Task: estimate the DFT (r2SCAN) result for Al2Li3 (R-3m, #166).
Answer: net spin moment 0.00 μB/atom

Task: estimate the DFT (r2SCAN) result for PtTl2 (I4/mcm, #140).
Answer: Allen-Dynes logarithmic average frequency ωln calculated with the r2SCAN functional 5.6 meV, clean-limit London penetration depth (r2SCAN) 53 nm, intrinsic coherence length ξ0 from r²SCAN 255 nm, superconducting gap variation over the Fermi surface (r2SCAN) 32 % and λep⟨(ħω)²⟩ with the r²SCAN functional 34 meV²

Q: What does DFT (r2SCAN) give for Cu4PdZn2 (I4/mmm, #139)?
A: The E_form is -0.18 eV/atom.

Task: estimate the hybrid DFT (HSE06) result for NaPPb (P6_3mc, #186).
Answer: calculated minimum direct band gap 1.02 eV

Q: What does r2SCAN+rVV10 give for Sr3OI3Br (P-1)?
A: The E_form is -2.30 eV/atom.

Task: estimate the DFT (r2SCAN) result for Ge5Li5Mg3Pd5 (R3m, #160).
Answer: V/N 15.5 A^3/atom

Q: What does DFT (r2SCAN) give for IrTa3W2 (P-3m1, #164)?
A: The calculated bandgap energy is 0.00 eV.

Q: What does DFT (r2SCAN) give for marcasite-type nickel diantimonide?
A: The V/N is 21.1 A^3/atom.
Measurements on it find a volume of 20.95 Å³/atom (diffraction).

Task: estimate the hybrid DFT (HSE06) result for Rb2Sn2O3 (R-3m).
Answer: calculated bandgap energy 1.79 eV

Task: estimate the hybrid DFT (HSE06) result for PbI2 (lead(II) iodide) (Pnma, #62).
Answer: calculated minimum direct band gap 3.12 eV
In the lab, PbI2 (hexagonal, P-3m1) shows a band gap of 2.32 eV (298 K).

Q: What does DFT (LDA) give for Cl5RbZr (C2/m, #12) (compare: mixture)?
A: The V_LDA is 25.72 A^3/atom and the energy of formation ΔEf (DFT-LDA) is -2.075 eV/atom.

Q: What does r2SCAN+rVV10 give for Ba4Hg2Te3 (P-3m1, #164)?
A: The energy width of the hyperbolic regime is 0.26 eV, the chroma in the L*a*b* color space is 4, the lightness L* is 58, the CIELAB red–green component is -1, the b* component in CIE L*a*b* color space is -4 and the lowest plasma energy ħω_p over all polarisations is 0.37 eV.

Q: What does optB86b-vdW give for Cd5I2Se4 (P-3m1, #164)?
A: The calculated bandgap energy is 0.00 eV.

Task: estimate the r2SCAN+D4 result for Ge2SeSF4 (Imm2).
Answer: net spin moment 0.00 μB/atom

Q: What does DFT (r2SCAN) give for NaAlMo2O8 (sodium aluminum molybdate) (C2/c, #15)?
A: The total (electronic + ionic) dielectric constant is 7.7.

Q: What does r2SCAN+rVV10 give for SnF4 (tin tetrafluoride) (I4/mmm, #139)?
A: The net spin moment is 0.00 μB/atom.